{"compound": "GaAlN2", "space_group": "Pmc21", "method": "PW91", "calculated smallest direct gap [eV]": 3.048}
{"compound": "magnesium metastannate", "space_group": "R3m", "system": "keeping the MgGeO3 lattice", "method": "DFT (LDA)", "calculated smallest direct gap [eV]": 0.368}
{"compound": "PbHgSe2", "space_group": "P-4m2", "system": "keeping the CdHgSe2 lattice", "method": "MS2", "remark": "doubtful: the gap is so narrow that the bands may be crossed or inverted", "calculated smallest direct gap [eV]": 0.866}
{"compound": "Mg2Br3I", "space_group": "P3m1", "system": "at a pressure of 1 GPa", "method": "HSE06@PBE", "calculated smallest direct gap [eV]": 4.006}
{"compound": "MgZnW2O8", "space_group": "P2", "method": "TPSS", "calculated smallest direct gap [eV]": 3.075}
{"compound": "K2ZnC2O6", "space_group": "R-3m", "method": "hybrid DFT (HSE06)", "calculated smallest direct gap [eV]": 4.901}
{"compound": "alpha-silicon nitride", "system": "(0001) plane strained biaxially by +1%", "method": "r²SCAN0", "calculated smallest direct gap [eV]": 7.130, "experiment": "unstrained Si3N4 (P31c): optical gap = 5.6 eV (powder, diffuse reflectance edge)"}
{"compound": "elpasolite CLLB", "space_group": "Fm-3m", "method": "DFT-PBE", "calculated smallest direct gap [eV]": 3.835}
{"compound": "In2GeSiO7", "space_group": "Cm", "method": "HSE06@PBE", "calculated smallest direct gap [eV]": 4.273}
{"compound": "BaSrCdO3", "space_group": "Imm2", "system": "keeping the BaSrCuO3 lattice", "method": "DFT-PBEsol", "remark": "doubtful: the gap is so narrow that the bands may be crossed or inverted", "calculated smallest direct gap [eV]": 0.095}
{"compound": "GeBi4Te7", "space_group": "P-3m1", "method": "hybrid DFT (HSE06)", "calculated smallest direct gap [eV]": 0.708, "experiment": "band gap = 0.21 eV (electrical resistivity)"}
{"compound": "Ba2ZrTiO6", "space_group": "P4/mmm", "method": "rSCAN", "calculated smallest direct gap [eV]": 2.653}
{"compound": "As2Si3O9", "space_group": "P63/m", "method": "r²SCAN+rVV10", "calculated smallest direct gap [eV]": 5.495}
{"compound": "Si", "space_group": "I-43m", "system": "+2.4% uniaxial strain along [001]", "method": "HSE06@PBE", "calculated smallest direct gap [eV]": 1.852, "experiment": "unstrained Si (diamond, Fd-3m): smallest direct gap = 3.4 eV (approximate)"}
{"compound": "Cd2HfSnO6", "space_group": "I4/m", "method": "HSE06@PBE", "calculated smallest direct gap [eV]": 2.451}
{"compound": "tetragonal barium titanate", "space_group": "P4mm", "method": "hybrid DFT (HSE06)", "calculated smallest direct gap [eV]": 3.802, "experiment": "smallest direct gap = 3.05 eV (tetragonal, single crystal, 298 K, from k^2 extrapolation, optical absorption edge)"}